Within HISS, MgTaIr2 (space group I4/mmm, tetragonal) is found to have a calculated bandgap energy of 0.00 eV.
Within HSE06, wurtzite zinc telluride (+1.5% axial strain along [11-20] at fixed cross-section) is found to have a calculated bandgap energy of 2.16 eV. Experimentally, ZnTe (P63mc) has a band gap of 2.3 eV (nanostructure, micro-photoluminescence of single nanowires at room temperature).
Within PBEsol, HfTa2WO10 (space group P4mm, tetragonal) is found to have a calculated bandgap energy of 1.46 eV.
Within B1WC, Sr2TaNbO7 (space group Cm) (-4.5% biaxial strain in the (001) plane) is found to have a calculated bandgap energy of 5.71 eV.
HfZr2Al (space group I4/mmm, tetragonal) was studied in optB88-vdW, where its calculated bandgap energy equals 0.00 eV.
Hf5Cd (space group P4/mmm, tetragonal) (uniaxial strain ∥ [100]: +1%) was studied in r2SCAN, where its calculated bandgap energy equals 0.00 eV.
Within DD-r²SCANH, CaHgO2 (space group R-3m) is found to have a calculated bandgap energy of 4.79 eV.
Within LAK, Ag4IrCu (space group I422, tetragonal) (in the Mg4IrCu lattice) is found to have a calculated bandgap energy of 0.00 eV.
Within HSE06+D3, Hf2Cl4IBr3 (space group P1, triclinic) is found to have a calculated bandgap energy of 3.90 eV.
MgZn2O3 (space group I-4m2) (+1% biaxial strain in the (001) plane) was studied in MS1, where its calculated bandgap energy equals 1.74 eV. Experimentally, MgZn2O3 (alloy, P63mc) has a band gap of 3.99 eV (film, optical transmission).
ordered CaS0.25Se0.75 (space group Cmmm, orthorhombic) ((001)-plane biaxial strain: -3.6%, cell clamped out of plane) was studied in AM05, where its calculated bandgap energy equals 1.75 eV.
Within rMGGAC, Sn4SSeTe2 (space group R-3m, rhombohedral) (at a pressure of 1.5 GPa) is found to have a calculated bandgap energy of 0.00 eV.
AlB2N3 (space group P3m1, trigonal) was studied in HSE06, where its calculated bandgap energy equals 4.48 eV.
Within optB88-vdW, VRuRhPt (space group Pmmm, orthorhombic) is found to have a calculated bandgap energy of 0.00 eV.
Within optB88-vdW, Mg5AsP7 (space group Cm, monoclinic) is found to have a calculated bandgap energy of 0.41 eV.
Within HISS, Ga3AsBi2 (space group I-4m2, tetragonal) is found to have a calculated bandgap energy of 0.00 eV.
Within SCAN0, Na2MgH4 (space group I4/mmm, tetragonal) (remark: doubtful: the cell isn't fully relaxed) is found to have a calculated bandgap energy of 5.63 eV.
Sc2SnO (space group R-3m, rhombohedral) was studied in MS-PBEl, where its calculated bandgap energy equals 0.00 eV.
wurtzite-stannite copper zinc silicon sulfide ((001)-plane biaxial strain: +1.5%, cell clamped out of plane) was studied in DD-RSH-CAM, where its calculated bandgap energy equals 3.18 eV. In the lab, unstrained Cu2ZnSiS4 (wurtz-stannite, Pmn21) shows a band gap of 2.97 eV (300 K, indirect).
Within rVV10, antimony trisulfide (space group P2_1/c, monoclinic) ((010) in-plane biaxial strain of +1.6%) is found to have a calculated bandgap energy of 1.34 eV. Experimentally, unstrained Sb2S3 (Pnma) has a band gap of 1.7 eV (0 K).
Within PBEsol, LaRuRhAs2 (space group I-4m2, tetragonal) is found to have a calculated bandgap energy of 0.00 eV.
Within r2SCAN, InGa3AlN5 (space group R3m, rhombohedral) ((0001) in-plane biaxial strain of -1.6%) is found to have a calculated bandgap energy of 1.10 eV.
Within evGW0@r²SCAN, zirconium(IV) nitride (space group R-3m, rhombohedral) is found to have a calculated bandgap energy of 1.58 eV. Measurements on Zr3N4 (cubic Th3P4 type, I-43d) find a band gap of 1.6 eV (direct; spectroscopy combined with theory, soft X-ray spectroscopy).
ordered Sn0.5Si0.5O2 (space group Cmmm, orthorhombic) ((010) in-plane biaxial strain of +1%) was studied in PBEsol, where its calculated bandgap energy equals 1.87 eV.